We ran DFT-HSE06 on CuGaClBr3 (space group P1) (remark: doubtful: it includes the strain energy of another functional's geometry) and found that its enthalpy of formation is -0.92 eV per atom. We ran rVV10 on α-CF4 (space group C2/c) and found that its computed direct band gap is 9.060 eV. We ran r2SCAN+D3(BJ)-ATM on C8H12O4 (space group P-1) (remark: doubtful) and found that its electron effective mass is 4.50 m₀. We ran PET-MAD-S 1.6 (machine-learned potential) on SbAs3S4Te2 (space group Cm) and found that its enthalpy of formation is -0.04 eV per atom. In experiments on unstrained Fe (Im-3m), the volume is 11.64 Å³/atom (10 K, diffraction). We ran DFT-PBEsol on epsilon-Fe (+2% [1-100] uniaxial strain) and found that its cell volume per atom is 9.9 Å^3/atom. When In0.5Ga0.5P (alloy, F-43m) is measured, the electron mass is 0.092 m_e (film, optically detected cyclotron resonance). We ran DFT-HSE06 on ordered In0.5Ga0.5P (space group P3m1) and found that its electron effective mass is 0.19 m₀. When Cd3Zn2STe4 (space group R3m) is calculated with Stillinger-Weber (force field), the lowest zone-centre optic mode frequency (negative when imaginary) is 32.44 cm-1. We ran revTPSS on Sn2PtS6 (space group P-3m1) (remark: doubtful: it includes the strain energy of another functional's geometry) and found that its enthalpy of formation is -0.42 eV per atom. When chromium tantalum niobium carbide (Cr2TaNbC4) (space group P2/m) is calculated with optPBE-vdW, the magnetic moment per atom is 0.44 μ_B/atom. When BaLa2Pt (space group R-3m) is calculated with DFT-PBEsol, the θD from elastic constants is 106.7 K. We ran DFT-PBEsol on Hf4GaC2Te (space group P-6m2) and found that its mass density is 11.73 g/cm³, its ⟨dNN⟩ is 2.442 Å, its unit-cell parameter a is 3.364 Å, its c is 13.51 Å and its average nearest-neighbor distance at the 12-coordinate Ga site is 3.148 Å. When intermetallic Sc2CdGa2 (space group P4/mbm) is calculated with DFT-PBEsol (remark: without LO-TO splitting), the highest-frequency Γ mode without LO–TO splitting is 266 cm-1. When intermetallic Ru2PtAl3 (space group P4/mmm) (P = 10 GPa) is calculated with PBEsol+SOC, the computed band gap is 0.00 eV. We ran MS2 on Pb (space group Im-3m) and found that its DOS within ~0.2 eV of EF is 0.587 states/eV per atom and its average band velocity magnitude at EF is 13.40 10⁵ m/s. When strontium platinum hydride (SrPtH4) (space group Immm) (strained +1.12% in shear between [001] and [100]) is calculated with DFT-r2SCAN, the electron effective mass is 0.30 m₀. Measurements on ZrPo (P63/mmc) find a volume of 24.30 Å³/atom (diffraction). We ran DFT-r2SCAN on ZrPo (space group P63/mmc) and found that its cell volume per atom is 26.5 Å^3/atom. When intermetallic Cu5Ni (space group P4/mmm) is calculated with DFT-PBEsol, the mass density is 9.339 g/cm³, the ⟨dNN⟩ is 2.493 Å, the unit-cell parameter a is 2.513 Å, the c is 10.60 Å and the average nearest-neighbor distance at the 12-coordinate Cu site is 2.512 Å. We ran DFT-PBEsol on intermetallic RhPd3Cu4 (space group I4/mmm) and found that its DOS within ~0.2 eV of EF is 1.528 states/eV per atom, its G_VRH is 36.21 GPa, its Hill-averaged Young's modulus is 102.2 GPa, its elastic stiffness constant C11 is 300.8 GPa, its elastic stiffness constant C12 is 85.55 GPa and its elastic stiffness constant C13 is 192.2 GPa. When niobium tin sulfide (NbSn2S6) (space group P-31m) is calculated with r2SCAN+rVV10, the cell volume per atom is 22.6 Å^3/atom. Experiment gives SrSe (NaCl type, Fm-3m) a band gap of 3.81 eV (single crystal, 2 K, indirect, X conduction band to Gamma valence band). When CsCl-type SrSe (space group Pm-3m) is calculated with DFT (LDA), the computed band gap is 0.98 eV. We ran EAM (force field) on intermetallic Ni2PtAl3 (space group P3m1) ((10-10) in-plane biaxial strain of +1%, no out-of-plane cell relaxation) and found that its E_strain is 2.126 meV/atom and its mean in-plane stress σ∥ (positive = tensile) is 2.353 GPa. When Al4CO4 (space group Cmc21) (biaxial ε∥ = -1%, (001) plane) is calculated with DFT-PBEsol, the electron effective mass is 0.39 m₀. When NbRu3 (space group I4/mmm) (-1.2% uniaxial strain along [001]) is calculated with DFT-PBEsol, the cell volume per atom is 14.3 Å^3/atom. We ran rev-vdW-DF2 on Re2SSe3 (space group P3m1) (remark: doubtful: it relaxed to a cell whose proportions differ from the given one's by over 8%) and found that its cell volume per atom is 19.2 Å^3/atom.